DFT results

Task: estimate the LDA result for CaMgF4 (P4/mmm, tetragonal).
Answer: average volume per atom 11 Å3/atom

Q: What does PBEsol give for Ruddlesden-Popper Sr2TiO4 (I4/mmm)?
A: The average volume per atom is 13 Å3/atom.
In the lab, it shows a volume of 13.58 Å³/atom (diffraction).

Task: estimate the EAM (force field) result for ordered TaW0.5Mo0.5 (Immm, orthorhombic).
Answer: average volume per atom 17 Å3/atom

Q: What does EAM (force field) give for CoPdPtNi (Pm, monoclinic)?
A: The average volume per atom is 13 Å3/atom.